Calculated properties

formula	space group	case	method	remark	result	measured
tetragonal MgLaAlO₄	I4mm, tetragonal	-	mBJ	-	computed band gap 3.97 eV	-
orthorhombic FeCoB	Fmmm, orthorhombic	-0.8% biaxial strain in the (100) plane	PBEsol	-	net magnetic moment 0.90 μB per atom	-
hexagonal AlBNP	P6̄m2, hexagonal	on the lattice of GaBNP	r2SCAN+D3(BJ)	-	hole mass (harmonic mean over directions) 0.253 m_e	-
monoclinic HfPtS₂Se₂	Pm, monoclinic	+4.5% shear strain between [010] and [100]	r2SCAN+rVV10	-	energy relative to the unstrained cell 1.424 meV/atom; shear stress 0.454 GPa	-
tetragonal PtPdSi	I4̄m2, tetragonal	-	PBEsol	-	formation energy -0.70 eV per atom	-
trigonal HfZrSnS₆	P3m1, trigonal	-	HSE06@PBE	-	computed band gap 1.71 eV	-
tetragonal Sb₂Sr₂CdFe₂O₈	I4/mmm, tetragonal	-	PBE+D3(BJ)	doubtful: the average over energy may be far from the value at the Fermi level itself, and can even change the other way	density of states within about 0.4 eV of the Fermi level 0.329 states/eV per atom; spin polarisation near the Fermi level -53.68 %	-
ThNi2	Fd-3m	-	PBEsol	-	computed band gap 0.00 eV	-
orthorhombic HfTiSe₄	Cmmm, orthorhombic	-	MS2	-	computed band gap 0.00 eV	-
tetragonal HfCr₂N₃	I4/mmm, tetragonal	-	PBE	-	density 8.824 g/cm³; mean distance to the nearest neighbour 2.065 Å; lattice constant a 3.088 Å; lattice constant c 12.80 Å; mean distance from the Cr site to its 6 nearest neighbours 2.154 Å	-
orthorhombic AgPt₂SbO₄	Immm, orthorhombic	-	PBE	-	density of states within about 0.2 eV of the Fermi level 0.820 states/eV per atom	-
orthorhombic SbSBr (antimony sulfobromide)	Pnma, orthorhombic	+2.4% biaxial strain in the (100) plane	PBE+D3(BJ)	-	volume 26.8 Å³ per atom	unstrained SbSBr (Pnma): volume 26.18 Å³/atom (diffraction)
CoNiGeSi	P21/m	-	SevenNet-0 (machine-learned potential)	-	volume 12.6 Å³ per atom	-
cubic CdZnIn₄O₈	F4̄3m, cubic	-	revPBE	-	mean electron effective mass 0.19 electron masses	-
Ca2CuAsO4	P4/mmm	-	MACE-MPA-0 (machine-learned potential)	-	formation energy -1.86 eV per atom	-
bct carbon	I4/mmm, tetragonal	-	RPBE+SOC	-	computed band gap 2.55 eV	C (diamond, Fd-3m): band gap 5.47 eV (undoped)